Computed values

CoLiF₄ (space group P2₁/c, no. 14), +2% [100] uniaxial strain by RPBE (remark: not the ground state) -> highest spin moment of any atom 3.105 μB [measured: unstrained CoLiF4 (P21/c): ordered moment = 3.62 μB (for Co, 2 K, neutron powder diffraction)]
K₃B₂V₃O₁₂ (space group P6̄2m, no. 189) by DFT-r2SCAN -> highest spin moment of any atom 0.000 μB
V9Au2Al (space group Pmmm) by DFT-PBE -> highest spin moment of any atom 0.230 μB
Al₂FeLa₃O₉ (space group P4/mmm, no. 123), +3% [001] uniaxial strain, lateral dimensions fixed by DFT-PBE (remark: doubtful) -> highest spin moment of any atom 3.036 μB, ΔE vs. the undeformed cell 5.617 meV per atom
VO₂ (space group I4₁/amd, no. 141), constrained to the HfO₂ lattice by DFT-PBE -> highest spin moment of any atom 1.199 μB
VSe₂, 2D form by DFT-PBEsol -> highest spin moment of any atom 0.854 μB
FePbO₂ (space group P4/mmm, no. 123) by HSEsol -> highest spin moment of any atom 3.472 μB
HgMnSSe (space group P3m1, no. 156), at 2 GPa by DFT-PBE -> highest spin moment of any atom 4.779 μB
AlCoBi₂O₆ (space group Pmm2, no. 25), biaxially strained by -0.8% in the (001) plane by rev-vdW-DF2 (remark: not the ground state) -> highest spin moment of any atom 2.817 μB, ΔE vs. the undeformed cell 1.403 meV per atom, mean in-plane stress (negative in compression) -2.075 GPa
BeCo2O3 (space group Imm2), -3% biaxial strain in the (001) plane by WC -> highest spin moment of any atom 2.039 μB
Ni₂CoTeO₆ (space group R3, no. 146), shear strain of +4.5% between the [112̄0] and [0001] directions by DFT-PBE -> highest spin moment of any atom 2.538 μB, shear stress component 2.681 GPa
TaPb₂FeO₆ (space group Fm3̄m, no. 225) by DFT-PBEsol -> highest spin moment of any atom 3.963 μB [measured: TaPb2FeO6 (alloy, R3m): ordered moment = 3.08 μB (for Fe, 10 K, neutron powder diffraction)]
MnCd₂O₃ (space group Immm, no. 71) by PBE+U -> highest spin moment of any atom 4.610 μB
CaGeV₂O₈ (space group C2/c, no. 15) by DFT-r2SCAN -> highest spin moment of any atom 0.000 μB
NaCoAsO4 (space group R-3) by PBE+U -> highest spin moment of any atom 2.730 μB
V₄CrCs₂O₁₃ (space group Cm, no. 8) by PBE+U -> highest spin moment of any atom 2.030 μB